Calculated properties

C18H10Cl2O2S2 in P-1
functional: r2SCAN+D4
calculated bandgap energy: 1.4 eV
expt.: optical gap 2.08 eV (295 K, optical spectroscopy)

VZrS4 in I-4
functional: PET-OMat-S (machine-learned potential)
Hill shear modulus: 5.44 GPa
aggregate Young's modulus Y (VRH): 13.31 GPa
second-order elastic constant C11: 15.17 GPa
second-order elastic constant C12: 0.56 GPa
second-order elastic constant C13: 6.46 GPa
second-order elastic constant C33: 17.61 GPa

BInP2 in P3m1, #156, +1.5% (0001) biaxial strain, out-of-plane dimension fixed
functional: DFT-r2SCAN
calculated bandgap energy: 0.0 eV

Cl4K2Pb in C2/m, #12, biaxially strained by -0.8% in the (001) plane
functional: DFT-HSE06
calculated bandgap energy: 4.5 eV

Ga6Pd in P4/mmm, #123
functional: DFT (LDA)
remark: doubtful: it includes the strain energy of another functional's geometry
heat of formation: -0.1 eV atom⁻¹

TaNb2MoC4 in P1, P1 order
functional: DFT-HSE06
remark: doubtful: the cells may differ in a second way, such as a distortion that only some of them made, so their differences needn't come from the stated change
electronic DOS in a window of about ±0.4 eV centered on the Fermi energy: 0.222 states/eV per atom

AlCuS2 in Pmn21, #31
functional: DFT-HSE06
calculated bandgap energy: 1.3 eV
expt.: AlCuS2 (I-42d): band gap 3.5 eV (optical absorption and thermoreflectance)

C3La2V2 in C2/m, #12, with the lattice vectors of La2Cr2C3
functional: GAM
electronic DOS in a window of about ±0.2 eV centered on the Fermi energy: 0.566 states/eV per atom